KSrNb2O6F (Immm): theory against experiment

Volume: calculated: r2SCAN meta-GGA 15.11 Å³/atom | expt.: 15.00 Å³/atom (298 K, diffraction)